Calculated properties

According to PET-MAD-S 1.6 (machine-learned potential), Zr<sub>2</sub>Ge in P4/nmm, no. 129 has a volume of 20 Å³/atom.
At the PBEsol level, Ni<sub>2</sub>Sr<sub>2</sub>As<sub>2</sub>N in C2/m, no. 12 shows a volume of 18 Å³/atom.
According to r2SCAN, SrBaSbI in R3m, no. 160 has a volume of 43 Å³/atom.
At the rVV10 level, germanium selenide in R-3m, no. 166 shows a volume of 25 Å³/atom. In the lab, GeSe (Pnma) shows a volume of 22.91 Å³/atom (diffraction).